How well do first-principles methods describe TcOF4 (P63/m)?

### Volume
| source | value | notes |
|---|---|---|
| r2SCAN+rVV10 | 14.8 Å³/atom | calculated |
| experiment | 15.43 Å³/atom | diffraction |

### Density
| source | value | notes |
|---|---|---|
| r2SCAN+rVV10 | 3.55 g/cm³ | calculated |
| experiment | 3.42 g/cm³ | single crystal, trimeric form, X-ray density, X-ray diffraction |